DFT results

| crystal | symmetry | system | observed | functional | remark | result |
|---|---|---|---|---|---|---|
| Na3PS4 | I-43m | +4.5% uniaxial strain along [111], other dimensions held | - | PET-MAD-S 1.6+D3(BJ) (machine-learned potential) | - | strain energy per atom 3.753 meV per atom; uniaxial stress (+ tensile, − compressive) 1.232 GPa |
| Ce3ZrO8 | P4/mmm | - | - | DFT (PBEsol) | - | compression modulus 206 GPa |
| Zr2Se3Te | Cm | +1% biaxial strain in the (100) plane, other dimensions held | - | DFT (LDA) | - | density of electronic states g(E) within roughly 0.2 eV on either side of the Fermi level 0.126 states/eV per atom; strain energy per atom 1.812 meV per atom; mean in-plane stress (negative in compression) 1.183 GPa |
| Nd2Fe3MnGe4 | No. 115 | - | - | DFT (PBE) | - | lattice parameter along the a axis 4.069 angstrom; cell parameter along the c axis 10.40 angstrom |
| cubic perovskite KTaO3 | - | - | a = 3.989 Å (perovskite, cubic, 298 K), density 7.013 g/cm³ (perovskite type, X-ray cell volume) | DFT (PBEsol) | - | lattice parameter along the a axis 3.990 angstrom; ρ 7.006 g/cm^3; average nearest-neighbor distance 2.160 angstrom; d_min(O–first shell) 1.995 angstrom; longest O–X distance (X = first-shell neighbor) 1.995 angstrom |
| GeSi2N4 | No. 11 | +1.6% biaxial strain in (001), no Poisson relaxation | - | GFN1-xTB (tight binding) | - | strain energy per atom 7.192 meV per atom; mean in-plane stress (negative in compression) 5.916 GPa |
| GaScBN3 | No. 156 | fixed GaAlBN3 cell | - | DFT (r2SCAN) | doubtful | hole effective mass (harmonic mean over directions) 0.840 m0 |
| TiSiC2 | No. 156 | - | - | PET-OMAD-S (machine-learned potential) | without LO-TO splitting | maximum zone-center phonon frequency (no LO-TO splitting) 815 cm⁻¹ |
| TiSiO4 | No. 82 | - | - | MACE-MPA-0+D3(BJ) (machine-learned potential) | - | stiffness matrix element C44 3.78 GPa; Poisson's ratio (Hill) 0.206; longitudinal wave speed cL in a polycrystal 3.640 km s⁻¹; transverse sound velocity vt of the polycrystalline aggregate 2.215 km s⁻¹; θD^el 278.8 K |
| TiCo | No. 221 | at a pressure of 8 GPa | - | DFT (PBEsol) | doubtful | density of electronic states g(E) within roughly 0.2 eV on either side of the Fermi level 1.139 states/eV per atom; spin polarisation near the Fermi level 5.26 %; maximum atom-resolved spin moment 0.601 Bohr magnetons; isotropically averaged Drude plasma energy 5.718 eV; bulk resistivity × MFP, directional mean 5.897 10⁻¹⁶ Ω m² |
| SrAg2Si2 | No. 139 | biaxial ε∥ = +2%, (001) plane | - | RPBE | - | density of electronic states g(E) within roughly 0.2 eV on either side of the Fermi level 0.316 states/eV per atom |
| MnGa2As3O12 | No. 5 | - | - | DFT (r2SCAN) | - | maximum atom-resolved spin moment 3.700 Bohr magnetons |
| Ta2NbCo9 | No. 164 | - | - | DFT (LDA) | - | density of electronic states g(E) within roughly 0.4 eV on either side of the Fermi level 1.073 states/eV per atom |
| alpha-Sr3P2O8 | No. 166 | uniaxial strain ε = +1% along [11-20] | - | DFT (r2SCAN) | - | ⟨ε⊥⟩ -0.265 % |
| ScY6Li | No. 187 | - | - | DFT (PBE) | - | stiffness matrix element C33 71.12 GPa; stiffness matrix element C44 11.15 GPa |
| Mo2SeS3 | No. 156 | - | Mo2SeS3 (alloy, P63/mmc): optical gap 1.79 eV (1 layer, photoluminescence) | GLLB-SC | - | calculated VBM–CBM gap 1.2 eV |
| MgNi2Ga | No. 225 | - | - | DFT (LDA) | - | stiffness matrix element C44 107.3 GPa; Poisson's ratio (Hill) 0.349 |
| SnGe2S3 | No. 123 | - | - | DFT (PBE) | doubtful: it includes the strain energy of another functional's geometry | E_form -0.3 eV per atom |
| HfSnO4 | No. 59 | - | - | DFT (PBEsol) | - | ρ 8.972 g/cm^3; average nearest-neighbor distance 2.040 angstrom; lattice parameter along the a axis 3.538 angstrom; b 3.582 angstrom; cell parameter along the c axis 10.55 angstrom; average of the 4 shortest interatomic distances from the Sn site 2.048 angstrom |
| W3MoSe8 | No. 25 | - | - | rev-vdW-DF2 | - | lattice parameter along the a axis 3.303 angstrom; b 13.07 angstrom; cell parameter along the c axis 5.721 angstrom; ρ 8.598 g/cm^3; average nearest-neighbor distance 2.544 angstrom; d_min(Se–first shell) 2.540 angstrom |
| Si3Ge3N8 | Pm | -1.5% biaxial strain in the (001) plane | - | DFT (PBE) | - | hole effective mass (harmonic mean over directions) 1.390 m0 |
| GeF4 | - | sheet | - | DFT (LDA) | - | calculated direct band gap 5.056 eV |
| YScInN3 | No. 107 | - | - | DFT (PBEsol) | - | cell volume per atom 13 Å³/atom |
| GeO2 | No. 56 | - | - | DFT (PBE) | - | hole effective mass (harmonic mean over directions) 2.681 m0 |
| Pt4Pd2GeSi2 | No. 71 | uniaxial strain ε = -1.5% along [010] | - | PET-OMat-S (machine-learned potential) | - | strain energy per atom 1.093 meV per atom; uniaxial stress (+ tensile, − compressive) -1.431 GPa |
| HfZr2TiN4 | Pmm2 | - | - | PET-MAD-S 1.6 (machine-learned potential) | - | compression modulus 238 GPa |
| LaScO3 | P3m1 | - | LaScO3 (Pnma): band gap 6.0 eV (onset of optical conductivity) | DFT (r2SCAN) | - | calculated VBM–CBM gap 4.0 eV |
| Ga3AlN4 | Pm | -3% biaxial strain in the (001) plane | - | PBE+D3 | - | electron effective mass m* 0.22 m0 |
| BaSrCd4Si4 | No. 8 | biaxial ε∥ = +3%, (001) plane | - | PET-OMat-S (machine-learned potential) | - | strain energy per atom 12.51 meV per atom; mean in-plane stress (negative in compression) 2.685 GPa |
| PtPdGeSi | No. 6 | - | - | DFT (PBEsol) | - | cell volume per atom 15 Å³/atom |
| SnCuO2 | No. 99 | - | - | PBE+D3(BJ) | - | compression modulus 39 GPa |
| GeSi2O6 | No. 21 | at a pressure of 3 GPa | - | rigid-ion Morse (force field) | - | cell volume per atom 15 Å³/atom |